First-principles data

According to r²SCAN+rVV10, ZnBe2Se3 [Cc] has an average volume per atom of 18.7 A^3/atom.
At the r²SCAN level, CrSb$_2$S$_4$Br [No. 12] shows an average volume per atom of 24.0 A^3/atom.
At the r²SCAN level, CaBi$_2$ [No. 63] shows an average volume per atom of 31.2 A^3/atom. Experimentally, it has a volume of 30.82 Å³/atom (diffraction).
At the vdW-DF3-opt2 level, Zr$_3$Te$_2$ [No. 139] shows an average volume per atom of 24.9 A^3/atom.
According to vdW-DF-cx, antimony oxysulfide [No. 129] has an average volume per atom of 19.8 A^3/atom. When Sb2OS2 (P-1) is measured, the volume is 22.01 Å³/atom (diffraction).
According to r²SCAN, Ag$_2$HgSiS$_4$ [No. 121] has an average volume per atom of 22.4 A^3/atom.
According to r²SCAN, CaZn$_2$N$_2$ [No. 164] has an average volume per atom of 12.2 A^3/atom.
According to r²SCAN+rVV10, Ba$_2$GeAs$_2$ [No. 14] has an average volume per atom of 31.2 A^3/atom.
At the r²SCAN level, Nd$_2$N [No. 166] shows an average volume per atom of 24.5 A^3/atom.
At the r²SCAN+rVV10 level, RbIn$_2$Sn$_2$ [No. 139] shows an average volume per atom of 31.9 A^3/atom.
According to HSE06, 9R perovskite barium metasilicate has an average volume per atom of 11.8 A^3/atom.
At the r²SCAN+rVV10 level, RbY3Te4 [P63/mmc] shows an average volume per atom of 32.6 A^3/atom.